- Ni3InSn2 (P6/mmm), Pb-for-In substitution, substitution level 1/6: HSE density of states N(E) averaged over approximately EF ± 0.4 eV 0.281 states/eV per atom
- WRu5 (P-62m), (10-10) surface plane, 4.1 Å thick: HSE (remark: doubtful: it includes the strain energy of another functional's geometry) surface energy σ 3.32 J/m2
- La2Pd2Sn (P4/mbm), (100) surface plane, 15.6 Å thick: r2SCAN+SOC vacuum work function 2.62 eV
- TiMoSe4 (C2/m): r2SCAN+D3(BJ) V/N 21.1 Å3/atom
- SrAgO2 (P4/mmm): rev-vdW-DF2 density of states N(E) averaged over approximately EF ± 0.4 eV 0.165 states/eV per atom
- Ca3Mg4 (I4/mmm): TASK (remark: doubtful) density of states N(E) averaged over approximately EF ± 0.2 eV 0.392 states/eV per atom
- AuCu (Pm-3m): LDA (remark: doubtful: it includes the strain energy of another functional's geometry) formation enthalpy -0.03 eV per atom; vs experiment: AuCu (P4/mmm): formation enthalpy -18 kJ/mol
- AgTeCl6 (Fm-3m): PET-MAD-S 1.6 (machine-learned potential) V/N 33.0 Å3/atom
- BaPbOsO6 (P312), neutral Pb interstitial, 27-atom cell: GGA-PBEsol M_tot per cell 2 μB, largest single-site spin moment (m_max) 0.433 μB
- ZrAgAl (Cmcm): GGA-PBEsol formation enthalpy -0.32 eV per atom
- Ti2WRh (P4/mmm): GGA-PBEsol lowest zone-center optical phonon frequency (negative if imaginary) 132.3 cm^-1
- Hf2ZnC (R-3m), neutral Zn-site vacancy, 28-atom host supercell, chemical potentials taken from the elemental phases: HSE (remark: doubtful: it includes the strain energy of another functional's geometry) ΔEf 1.60 eV
- NiCu3 (Pmmn), (001) surface plane, 12.9 Å thick: BEEF-vdW (remark: doubtful: it includes the strain energy of another functional's geometry) surface energy σ 1.44 J/m2
- Co2VSiGe (Cmcm): PET-OMat-S (machine-learned potential) polycrystalline shear modulus in the Voigt-Reuss-Hill approximation 32.85 GPa, Young's modulus (Voigt–Reuss–Hill average) 92.53 GPa, maximum zone-centre vibrational frequency of the computational cell 479.6 cm^-1, mixing energy relative to Co2VSi2 and Co2VGe2 in the I4/mmm structure 4.795 meV atom⁻¹, Poisson's ratio (Voigt–Reuss–Hill average) 0.408, vL (polycrystal) 5.573 km/s
- TiI2O7 (Cmc21), neutral I vacancy, 40-atom cell: r2SCAN+rVV10 M_tot per cell 1 μB, largest single-site spin moment (m_max) 0.332 μB
- IrCo (I41/amd), (001) surface plane, 7.4 Å thick: rVV10 net magnetization 0.53 μB/atom